Calculated properties

orthorhombic Rb2Pd3S4 (Fmmm) | r2SCAN | volume per atom 25 Å3/atom
tetragonal indium sulfide(001) slab (I41/amd) | r²SCAN+rVV10 | IP 6.2 eV
tetragonal Ru4Ga3Ge4 (P-4c2) | r2SCAN | volume per atom 15 Å3/atom
Y3O3(OH)Se (R-3m), start: r²SCAN, carriers: holes | G0W0@r²SCAN, with spin-orbit coupling where it matters, averaged at 300 K, over all directions | G₀W₀ mean hole effective mass mh* 0.66 m₀
triclinic BiSc4IrSb4I30 (P1), Mg at the Sc position | r²SCAN+rVV10, against HSE06's band edges | trap depth of the deepest defect level, relative to the nearest band edge 0.48 eV | defect acceptor level above the valence band edge 0.48 eV | classical energy barrier to non-radiative capture at the defect 3.66 eV | acceptor PL peak energy 1.84 eV
Fe4Pt3Ga (I4/mmm) | r2SCAN | calculated electronic band gap 0.0 eV
monoclinic Sc4ZrN4(10-2) slab (C2/m) | r2SCAN | electron work function 2.6 eV
Zr3NiSi3 (Cmcm) | r2SCAN | bulk modulus 159 GPa
trigonal In4GeTe4 (P-3m1) | r²SCAN+rVV10 | net magnetic moment μ 0.0 μB per atom
monoclinic SrMoS4 (C2/m) | HSE06 | calculated smallest valence-to-conduction band separation at the same k-point 1.84 eV
monoclinic LaCuSe2 (P21/c) | r2SCAN | volume per atom 23 Å3/atom [lab value: volume = 23.06 Å³/atom (diffraction)]
hexagonal ScAuGe (P63mc) | r2SCAN | E_f -0.8 eV atom⁻¹
monoclinic NbFe10Co18Ni4Cu2Ga13(001) slab (Pm) | r2SCAN (remark: on the NbNi2Cu2Ga3 side of (001), with the saddle 0.42 eV below the gas) | activation barrier Ea for dissociative adsorption of NH3(g) calculated with the r2SCAN functional 0.00 eV
Cs3Na2GeAs3 (C2/m) | rev-vdW-DF2 | E_f -0.5 eV atom⁻¹
Hf4AgB6Bi (P3m1) | PBEsol | shear elastic modulus 72 GPa | Young's modulus 188 GPa
monoclinic Ba2PbTiO6 (Pm) | G0W0@r²SCAN (with r²SCAN's spin-orbit coupling added) | calculated lowest direct energy gap at the G0W0 level including spin–orbit interaction 2.35 eV | calculated G0W0+SOC direct–fundamental gap difference 0.06 eV
tetragonal LaCuSb2(114) slab (I4/mmm) | r2SCAN | electron work function 4.1 eV
Sn2W8Se11S12 (P-3) | r²SCAN+rVV10 | net magnetic moment μ 0.0 μB per atom
tetragonal ZnAu2GeO4 (I-42d) | HSE06 | calculated electronic band gap 1.3 eV
trigonal nickel perrhenate (P-3m1) | r²SCAN+U (remark: the magnetic order is undecided) | highest magnetic moment on any atom 1.73 Bohr magnetons | saturation magnetic polarisation Js 0.13 T | E(lowest non-FM order) − E(FM) 0.0 meV per magnetic atom
tetragonal niobium dioxide(101) slab (I41/amd) | r2SCAN | electron work function 4.1 eV
orthorhombic InAl2As3 (Cmc21) | r²SCAN+rVV10 | net magnetic moment μ 0.0 μB per atom
orthorhombic AgTaF8 (Cmcm) | r²SCAN+rVV10 | crystallographic density Dx 5.51 g/cm3 | energy relative to the most stable decomposition products 34 meV/atom | cohesive energy per atom 4.39 eV atom⁻¹
rhombohedral Zn15Hf16RuO48 (R3) | G0W0@r²SCAN, before the exciton | one-shot GW bandgap before subtracting the exciton binding energy 3.39 eV
rhombohedral Al4IrF15 (R-3c) | r2SCAN | E_f -3.4 eV atom⁻¹
cubic Ce2Rh2O7 (Fd-3m) | r2SCAN | E_f -2.4 eV atom⁻¹
tetragonal Li4OCl2 (I4/mmm) | r2SCAN | bulk modulus 44 GPa
BaAg2SiSe4 (I222) | a fit to the RPA's screening (on r²SCAN's bands) | inverse range of the dielectric screening 1.24 Å⁻¹
cubic AcAl2 (Fd-3m) | r2SCAN | crystallographic density Dx 6.39 g/cm3 | energy relative to the most stable decomposition products 70 meV/atom | cohesive energy per atom 3.97 eV atom⁻¹ | electronic DOS g(EF) 0.54 per eV per atom
tetragonal Na5TaWSe8 (P-4) | r²SCAN+rVV10 | bulk modulus 20 GPa
Li8Sn11RuBr32 (P1) | HSEsol | net magnetic moment μ 0.0 μB per atom
Ca3CdSe4 (I4/mmm) | r²SCAN+rVV10 | shear elastic modulus 35 GPa | Young's modulus 87 GPa